DFT results

LaPd2Ge2 in No. 139, at 8 gigapascals | WC | theoretical VBM–CBM gap 0.00 eV [observed: LaPd2Ge2 (I4/mmm) at ambient pressure: band gap 0 eV (a metal, no gap)]
ordered AlTe0.5S0.5 in No. 69 | r2SCAN | mean atomic volume 25.7 Å3/atom
SiC in No. 8 | r2SCAN | theoretical minimum direct band gap 2.915 eV [observed: SiC (cubic, F-43m): smallest direct gap 6.0 eV (300 K)]
ScTlMo2O8 in No. 164, under uniaxial strain of -1.2% in the [0001] direction | PET-OMat-S (machine-learned potential) | mean atomic volume 18.9 Å3/atom
ordered In1.5Ga0.5AsBi in No. 115 | MACE-MPA-0+D3(BJ) (machine-learned potential) | frequency of the lowest Γ-point optical mode (negative values denote imaginary frequencies) 34.51 cm-1
Sc3InN4 in Pm-3m | LAK | mean atomic volume 12.0 Å3/atom
YSc2N3 in No. 12 | PBEsol | energy per atom referenced to the Immm atomic arrangement -5.736 meV atom⁻¹
WS3 in P4/nmm | PET-OMat-S (machine-learned potential) (remark: doubtful: it includes the strain energy of another functional's geometry) | ΔE_f -0.07 eV atom⁻¹
Ba2PbSnO6 in No. 123 | PET-OMAD-S (machine-learned potential) | mean atomic volume 15.0 Å3/atom
MgGeN2 in No. 160, (0001)-plane biaxial strain: +0.8% | PBEsol (remark: doubtful: the gap is so narrow that the bands may be crossed or inverted) | theoretical VBM–CBM gap 0.13 eV [observed: MgGeN2 (Pna21): band gap 4.28 eV (film, optical transmittance)]
TiMoSe2S2 in P-6m2, -2% biaxial strain in the (0001) plane | PBE+D3(BJ) | perpendicular strain ε_⊥ along the (0001) normal 1.124 %
CuInF2Cl2 in No. 99 | PBE+D3(BJ) | theoretical density 4.691 g/cm³ | average nearest-neighbor distance ⟨d_NN⟩ 2.275 Å | a 3.621 Å | mean distance between the indium site and the 4 closest atoms 2.083 Å